Sb(Te) (site 4 of 4) in NbWMo2Te8 [P-6m2] (1 in 32) was studied in r²SCAN+rVV10, where its unit cell dimension a equals 3.583 Å, its lattice constant c equals 27.95 Å, its ⟨dNN⟩ (dopant site, 3-fold coordination) equals 2.744 Å and its change in average atomic volume equals -0.701 %. Within GGA-PBEsol, Ba2UMnO6 [Fm-3m] is found to have a unit cell dimension a of 8.357 Å. When it is measured, a = 8.52 Å ((NH4)3FeF6 type). Within r2SCAN meta-GGA, Au substituting for Co in MnCoPdNi [P42/mmc] (1 in 8) is found to have a unit cell dimension a of 3.756 Å, a lattice constant c of 7.348 Å, a ⟨dNN⟩ (dopant site, 12-fold coordination) of 2.692 Å and a change in average atomic volume of 1.299 %. Zn3S2Se [P31m] was studied in HSE06 hybrid DFT, where its unit cell dimension a equals 6.750 Å, its lattice constant c equals 6.388 Å, its density equals 4.470 g/cm^3, its mean nearest-neighbor separation equals 2.366 Å and its minimum distance between any two atoms equals 2.335 Å. Zn(Nb) in NbO [Pm-3m] (1 in 12) was studied in r2SCAN meta-GGA, where its unit cell dimension a equals 4.214 Å, its ⟨dNN⟩ (dopant site, 4-fold coordination) equals 2.187 Å and its change in average atomic volume equals -0.243 %. Within GGA-PBEsol, CsCO3 [R-3c] is found to have a unit cell dimension a of 5.944 Å and a lattice constant c of 22.59 Å. In(Ru) in B20 RuGe (1 in 16) was studied in r2SCAN meta-GGA, where its unit cell dimension a equals 4.887 Å, its ⟨dNN⟩ (dopant site, 13-fold coordination) equals 2.856 Å and its change in average atomic volume equals 1.882 %. YSn [P21/m] was studied in r2SCAN meta-GGA, where its unit cell dimension a equals 4.490 Å, its unit cell dimension b equals 4.298 Å, its lattice constant c equals 6.136 Å, its density equals 6.257 g/cm^3, its mean nearest-neighbor separation equals 3.065 Å and its mean separation ⟨d⟩ between yttrium and its 7 closest neighbors equals 3.223 Å. Sn2Se3 [P-3m1] was studied in r²SCAN+D3(BJ), where its unit cell dimension a equals 3.997 Å, its lattice constant c equals 9.427 Å, its density equals 6.040 g/cm^3, its mean nearest-neighbor separation equals 2.774 Å and its average spacing between adjacent layers equals 9.427 Å. As substituting for Bi in NiBi2 [Pa-3] (1 in 16) was studied in r2SCAN meta-GGA, where its unit cell dimension a equals 6.493 Å, its ⟨dNN⟩ (dopant site, 3-fold coordination) equals 2.464 Å and its change in average atomic volume equals -1.987 %. Ni(Au) (site 2 of 2) in MoPd12Au3 [P4/mmm] (1 in 6) was studied in GGA-PBEsol, where its unit cell dimension a equals 3.896 Å, its lattice constant c equals 15.62 Å, its ⟨dNN⟩ (dopant site, 12-fold coordination) equals 2.737 Å and its change in average atomic volume equals -1.154 %. Within r2SCAN meta-GGA, Au(Al) in Ti3AlC2 MAX phase (12.5% Au) is found to have a unit cell dimension a of 3.067 Å, a lattice constant c of 18.68 Å, a ⟨dNN⟩ (dopant site, 12-fold coordination) of 2.988 Å and a change in average atomic volume of 0.076 %. Ag(Pd) (8-fold site) in YPd3Ga4 [P4/mmm] (16.7% Ag) was studied in r2SCAN meta-GGA, where its unit cell dimension a equals 4.114 Å, its lattice constant c equals 8.685 Å, its ⟨dNN⟩ (dopant site, 8-fold coordination) equals 2.629 Å and its change in average atomic volume equals 1.507 %. Within GGA-PBEsol, Nb substituting for Fe (8-fold site) in Fe5Si3 [P63/mcm] (1 in 20) is found to have a unit cell dimension a of 6.663 Å, a lattice constant c of 4.705 Å, a ⟨dNN⟩ (dopant site, 8-fold coordination) of 2.479 Å and a change in average atomic volume of 3.412 %. Within HSE06 hybrid DFT, S(O) (3-fold site) in MgMoO4 [Cmcm] (1 in 24) is found to have a unit cell dimension a of 5.823 Å, a unit cell dimension b of 8.727 Å, a lattice constant c of 6.561 Å, a ⟨dNN⟩ at the dopant site of 2.188 Å and a change in average atomic volume of 4.578 %. Within HSE06 hybrid DFT, K5AuP2 [P6_3/mmc] is found to have a unit cell dimension a of 5.674 Å and a lattice constant c of 18.76 Å. In the lab, it shows a = 5.636 Å (single crystal, single-crystal X-ray diffraction). In8As7Sb [I-42m] was studied in r2SCAN meta-GGA, where its unit cell dimension a equals 6.167 Å and its lattice constant c equals 24.64 Å. Within r2SCAN meta-GGA, Ga(Mn) in full-Heusler MnCo2Al (1 in 8) is found to have a unit cell dimension a of 5.682 Å, a ⟨dNN⟩ (dopant site, 8-fold coordination) of 2.442 Å and a change in average atomic volume of 1.101 %. Cu(Si) in β-Sr2SiO4 [P2_1/c] (1 in 4) was studied in HSE06 hybrid DFT, where its unit cell dimension a equals 5.727 Å, its unit cell dimension b equals 7.124 Å, its lattice constant c equals 11.02 Å, its ⟨dNN⟩ (dopant site, 4-fold coordination) equals 1.796 Å and its change in average atomic volume equals 1.639 %. Ba2HfTe4 [P2_1/m] was studied in r2SCAN meta-GGA, where its unit cell dimension a equals 7.896 Å, its unit cell dimension b equals 7.838 Å and its lattice constant c equals 9.738 Å. NaSrRu2O6 [Pmc2_1] was studied in r2SCAN meta-GGA, where its unit cell dimension a equals 7.763 Å, its unit cell dimension b equals 5.460 Å and its lattice constant c equals 5.456 Å. ZrTi2SnS8 [P2/m] was studied in r²SCAN+D3(BJ), where its unit cell dimension a equals 6.147 Å, its unit cell dimension b equals 3.545 Å and its lattice constant c equals 11.63 Å. BaMgAg2In [I-4m2] was studied in r2SCAN meta-GGA, where its unit cell dimension a equals 4.589 Å, its lattice constant c equals 12.62 Å, its density equals 6.151 g/cm^3, its mean nearest-neighbor separation equals 3.002 Å and its minimum distance between any two atoms equals 2.866 Å. InGa3N2Sb2 [C2] was studied in r2SCAN meta-GGA, where its unit cell dimension a equals 11.63 Å, its unit cell dimension b equals 5.392 Å and its lattice constant c equals 5.539 Å.